Calculated properties

PBE+D3(BJ) run on hexagonal Mo3ReS4Se4 [No. 187], under biaxial strain of +2% in the (0001) plane finished: mean atomic volume = 19.1 A^3/atom
optB88-vdW run on tetragonal LaAlPb [No. 109] finished: D(E) averaged from about 0.2 eV below to about 0.2 eV above E_F = 0.492 states/eV per atom
PBEsol run on tetragonal TaWC2 [No. 123], under biaxial strain of -0.75% in the (001) plane finished: D(E) averaged from about 0.2 eV below to about 0.2 eV above E_F = 0.389 states/eV per atom, Fermi-surface average of v_F = 8.452 10⁵ m/s, ⟨σ_∥⟩ (tension positive) = -7.461 GPa
rVV10 run on orthorhombic palladium disulfide [No. 61] finished: unit-cell parameter a = 5.591 Å, length of lattice vector b = 5.665 Å, c-axis length = 7.509 Å, density = 4.763 g/cm³, mean distance to the closest neighbouring atom = 2.202 Å; vs experiment: a = 5.46, b = 5.541, c = 7.531 Å (diffraction, on the paper's own axes), density = 4.71 g/cm³ (orthorhombic)
rev-vdW-DF2 run on SnGeSb4Te8, sheet finished: E_vac − E_CBM = 4.25 eV
RPBE run on SrSnNb2O6 [P4/mmm] (remark: doubtful: it includes the strain energy of another functional's geometry) finished: ΔE_f = -2.16 eV/atom
PBEsol run on orthorhombic Mg2TlAlCl8 [No. 65] finished: CBM effective mass = 0.65 mₑ
PBEsol run on trigonal CdHgS2 [No. 156], under uniaxial strain of +2% in the [0001] direction, other dimensions fixed (remark: without LO-TO splitting) finished: ω_max(Γ) = 282 cm-1
PBEsol run on hexagonal silver hydride [No. 186] finished: elastic stiffness constant C33 = 132.3 GPa, elastic stiffness constant C44 = 23.37 GPa, Poisson's ratio (Voigt–Reuss–Hill average) = 0.384, longitudinal acoustic velocity (polycrystalline average) = 3.905 km s⁻¹, transverse acoustic velocity v_T in polycrystalline form = 1.697 km s⁻¹, Debye characteristic temperature from elastic data = 257.8 K
PBEsol run on Na6ZnSn2 [C2/m] finished: D(E) averaged from about 0.2 eV below to about 0.2 eV above E_F = 0.114 states/eV per atom
PBEsol run on monoclinic ZrNb3O8 [No. 10] finished: mean Nb-site bond distance (CN = 6) = 2.048 Å
PBEsol run on Tl2Ga2SeTe3 [Fmm2], -1% biaxial strain in the (100) plane finished: unit-cell parameter a = 6.692 Å, length of lattice vector b = 11.49 Å, c-axis length = 11.64 Å, density = 7.493 g/cm³, mean distance to the closest neighbouring atom = 2.753 Å, distance from selenium to the closest atom in its first coordination shell = 2.458 Å
PBE+U run on NaSbOSe [R3m] finished: CBM effective mass = 0.31 mₑ
PBE run on monoclinic SnSiO4 [No. 4], uniaxial [010] strain of +4.5% (remark: doubtful) finished: hole conductivity effective mass (directional harmonic mean) = 4.059 mₑ
LDA run on Mo3WS8 [Imm2] finished: mean atomic volume = 16.9 A^3/atom
WC run on L12 Ni3Fe [No. 221] finished: magnetic moment per atom = 1.18 μB/atom; vs experiment: saturation moment per atom = 1.22 μB (single crystal, 300 K, atomically ordered, volume magnetization)
PBE run on tetragonal La2Co2AlAs [No. 99] finished: magnetic moment per atom = 0.14 μB/atom
PBE run on cubic barium yttrium tantalate [No. 225], under uniaxial strain of +2% in the [110] direction, other dimensions fixed (remark: without LO-TO splitting) finished: ω_max(Γ) = 774 cm-1
PET-OMat-S (machine-learned potential) run on rhombohedral LiCo3Fe3Ge4 [No. 160], under biaxial strain of +1% in the (11-20) plane finished: mean atomic volume = 12.8 A^3/atom
PBE run on HfSTe, sheet (remark: without LO-TO splitting) finished: ω_max(Γ) = 283 cm-1
PBEsol run on cubic AgSe [No. 225] finished: D(E) averaged from about 0.4 eV below to about 0.4 eV above E_F = 0.474 states/eV per atom
optB88-vdW run on orthorhombic RuOs [No. 65], constrained to the RuFe lattice finished: calculated E_g = 0.00 eV
PBE run on BaTiTe3 [P63/mmc] finished: D(E) averaged from about 0.2 eV below to about 0.2 eV above E_F = 0.432 states/eV per atom
PBE+D4 run on In5PAs4 [R3m] finished: bulk modulus K = 56 GPa
rev-vdW-DF2 run on hexagonal InB2N3 [No. 193] finished: unit-cell parameter a = 4.896 Å, c-axis length = 7.044 Å, density = 4.053 g/cm³, mean distance to the closest neighbouring atom = 1.567 Å
PBE run on monoclinic Ge6SSe2Te3 [No. 5], under biaxial strain of -0.5% in the (001) plane finished: strain energy = 0.329 meV/atom, ⟨σ_∥⟩ (tension positive) = -0.304 GPa
PET-OMAD-S (machine-learned potential) run on tetragonal Ga4NPAs2 [No. 82], under biaxial strain of -1% in the (001) plane finished: mean atomic volume = 18.4 A^3/atom
PBE run on orthorhombic In3AuP4 [No. 47] finished: D(E) averaged from about 0.2 eV below to about 0.2 eV above E_F = 0.362 states/eV per atom
PBEsol run on trigonal RuCoNiSi6 [No. 156] finished: ΔE_f = -0.47 eV/atom
PBE run on cubic perovskite strontium stannate finished: density = 6.089 g/cm³, mean distance to the closest neighbouring atom = 2.224 Å, unit-cell parameter a = 4.109 Å, mean Sr-site bond distance (CN = 12) = 2.905 Å; vs experiment: SrSnO3 (orthorhombic, Pnma): density = 6.56 g/cm³ (powder, X-ray density)
r²SCAN run on orthorhombic CdZnO2 [No. 65] finished: unit-cell parameter a = 7.909 Å, length of lattice vector b = 8.749 Å, c-axis length = 3.396 Å, density = 5.930 g/cm³, mean distance to the closest neighbouring atom = 2.024 Å
PBEsol run on monoclinic zirconium titanate [No. 7], uniaxial [100] strain of +0.75% finished: longest center-to-vertex distance in the Ti coordination polyhedron = 2.069 Å, mean transverse normal strain = -0.235 %